First-principles data

With GGA-PBE, we obtain for Sn2GeSeTe2 (P-3m1, no. 164) (-1.6% biaxial strain in the (0001) plane) a direction-averaged in-plane stress σip (positive for tension) of -1.031 GPa.

Calculations on Ti3Mo2N5 (Immm, no. 71) with PET-OMat-S (machine-learned potential) yield an E_f of -1.15 eV atom⁻¹.

Calculations on ordered Sn0.125Si0.875 (P-43m, no. 215) with GGA-PBE yield a Hill shear modulus of 53.60 GPa, an E_Hill of 131.0 GPa, a C11 of 133.3 GPa, a C12 of 51.30 GPa and a C44 of 64.13 GPa.

Calculations on rock-salt YSe (Fm-3m) (at 0.5 GPa) with SCAN yield an average DOS within approximately ±0.2 eV of the Fermi level of 0.489 states/eV per atom and an average vF of 8.639 10⁵ m/s.

Calculations on InGaSe2 (R3m) with LDA yield a C33 of 33.53 GPa, a C44 of 10.91 GPa and a Voigt-Reuss-Hill Poisson ratio ν_VRH of 0.253.

With GGA-PBEsol, we obtain for Pb3Ge3WO12 (R3, no. 146) (+2% biaxial strain in the (0001) plane, other dimensions held) an E(ε) − E(0) of 2.237 meV/atom and a direction-averaged in-plane stress σip (positive for tension) of 1.192 GPa.

Calculations on B2 AlFe (+0.8% biaxial strain in the (001) plane) with GGA-PBE yield a net magnetization of 0.36 μ_B/atom.

Calculations on Co6RuLu4Ge6 (Im-3m, no. 229) with GGA-PBE yield a net magnetization of 0.00 μ_B/atom.

With GGA-PBE, we obtain for CuAu-ordered Al0.5In0.5As (-1.2% biaxial strain in the (001) plane) a CBM effective mass of 0.06 m0.

Calculations on AgAuSe (Cmme) with GGA-PBE (remark: without LO-TO splitting) yield a highest Γ-point phonon frequency of 255 1/cm.

Calculations on Al3Y2BN6 (Cm, no. 8) (at 6 GPa) with GGA-PBE yield a unit-cell edge length a of 12.07 angstrom, a cell parameter along the b axis of 3.123 angstrom, a c of 7.561 angstrom, a D_calc of 4.125 g/cc, an average nearest-neighbor distance of 1.824 angstrom and a minimum first-shell distance around Al of 1.831 angstrom.

With PBEsol0, we obtain for Li2TaNbSe6 (R3) a calculated minimum direct band gap of 1.445 eV.

With r2SCAN+D3(BJ), we obtain for 4H-SnSe2 (P63mc) (-3% biaxial strain in the (0001) plane) a calculated minimum direct band gap of 0.808 eV. In experiments on unstrained SnSe2 (CdI2 type (C6), P-3m1), the smallest direct gap is 1.62 eV (direct transition, optical absorption).

With PBE+SOC, we obtain for YInCs2Br6 (Fm-3m, no. 225) (remark: without LO-TO splitting) a highest Γ-point phonon frequency of 174 1/cm.

Calculations on Cu3In2GaSe6 (P-4m2) (+0.5% biaxial strain in the (001) plane) with PBE0 yield a calculated minimum direct band gap of 1.400 eV.

With GGA-PBEsol, we obtain for MoN (P63/mmc, no. 194) (+0.8% biaxial strain in the (0001) plane) a unit-cell edge length a of 2.855 angstrom, a c of 11.25 angstrom, a D_calc of 9.201 g/cc, an average nearest-neighbor distance of 2.152 angstrom, a minimum first-shell distance around N of 2.138 angstrom and a longest N bond length in the first coordination shell of 2.195 angstrom. In the lab, unstrained MoN (hexagonal) shows a density of 9.18 g/cm³ (theoretical (full) density).

Calculations on delta′-Al3Li (+0.75% uniaxial strain along [111]) with LDA yield a calculated bandgap energy of 0.00 eV.

With MACE-MPA-0 (machine-learned potential), we obtain for β-Si3N4 (P63/m, no. 176) (started as P63) a volume of 10.6 Å³/atom. Experimentally, Si3N4 (P63/m) has a volume of 10.39 Å³/atom (150 K, diffraction).

With GFN1-xTB (tight binding), we obtain for NbMoS3Se (P3m1) (+1.2% biaxial strain in the (0001) plane) a volume of 17.8 Å³/atom.

With GGA-PBEsol, we obtain for ordered Ta3Ge0.5Si0.5 (Pm-3, no. 200) (-2% biaxial strain in the (001) plane) a volume of 16.1 Å³/atom.

Calculations on hcp Ir (at 15 GPa) with GGA-PBEsol (remark: doubtful) yield an average vF of 5.704 10⁵ m/s.

With GGA-PBEsol, we obtain for tetragonal Mo5Si3 (I4/mcm) (+4.5% biaxial strain in the (110) plane) an average DOS within approximately ±0.4 eV of the Fermi level of 0.711 states/eV per atom, an E(ε) − E(0) of 74.58 meV/atom and a direction-averaged in-plane stress σip (positive for tension) of 17.27 GPa.

With PET-OMAD-S (machine-learned potential), we obtain for SnSrO3 (Pm-3m, no. 221) (on the lattice of BaSnO3) a bulk modulus K of 120 GPa.

Calculations on CrCuBaYO5 (P4mm, no. 99) with CHGNet 0.3.0 (machine-learned potential) (remark: without LO-TO splitting) yield a highest Γ-point phonon frequency of 504 1/cm.

Calculations on SnCdSb2 (P3m1, no. 156) (+3% uniaxial strain along [0001], other dimensions held) with PW91 yield a calculated bandgap energy of 0.00 eV.

With GLLB-SC, we obtain for NbTaO5 (P2/m, no. 10) (+1.2% biaxial strain in the (001) plane) (remark: doubtful) a harmonic average of the effective mass of holes over crystal directions of 5.565 m0.

With SevenNet-0 (machine-learned potential), we obtain for ordered Si0.5Ge0.5O2 (P63mc, no. 186) a volume of 19.1 Å³/atom.

With GGA-PBEsol, we obtain for ordered In0.75Al0.25P (Pmm2, no. 25) (on the lattice of In3AlAs4) a θD from the mean sound velocity of 322.9 K.

With MACE-MPA-0+D3(BJ) (machine-learned potential), we obtain for CdO (F-43m, no. 216) a Hill shear modulus of 14.13 GPa, an E_Hill of 40.37 GPa, a C11 of 101.6 GPa, a C12 of 90.93 GPa, a C44 of 26.53 GPa and a Voigt-Reuss-Hill Poisson ratio ν_VRH of 0.429.

With PET-OMAD-S (machine-learned potential), we obtain for an ultrathin sheet of ordered Hf0.5Zr0.5Se2 (+3% biaxial strain in its plane) an E(ε) − E(0) of 14.82 meV/atom and a mean in-plane stress (σxx + σyy)/2 (negative in compression) of 1.897 N/m.

With GGA-PBE, we obtain for an ultrathin sheet of Bi2As2Se3TeS2 a valence band maximum below the vacuum level of 5.45 eV.

With rVV10, we obtain for SnBaO2 (Cmc21, no. 36) (remark: without LO-TO splitting) a highest Γ-point phonon frequency of 537 1/cm.